Calculated properties

We ran GGA-PBEsol on BiRuAl2O6 (R3) (keeping the BiRuFe2O6 lattice) and found that its average distance from each atom to its closest neighbor is 1.969 angstrom and its mean radius of the first coordination shell around the aluminum site is 1.951 angstrom.

We ran RPBE on hcp Mg (P63/mmc) and found that its ρλ along the c-axis is 9.063 10⁻¹⁶ Ω m².

We ran HSE06@PBE on normal spinel Zn2SnO4 and found that its calculated minimum direct band gap is 2.178 eV.

We ran r²SCAN on alpha-PbO2-type SnO2 (Pbcn) and found that its calculated band gap Eg is 1.9 eV. As measured, SnO2 (Pbcn) has a band gap of 3.74 eV (film, optical transmission).